CrP3O9 (Cc): theory against experiment

Volume. Calculations give 14.13 Å³/atom with PBE+U, 12.33 Å³/atom with HSE06, 11.93 Å³/atom with r2SCAN+U+rVV10 and 12.15 Å³/atom with r2SCAN+U. In the lab it is 11.93 Å³/atom (diffraction).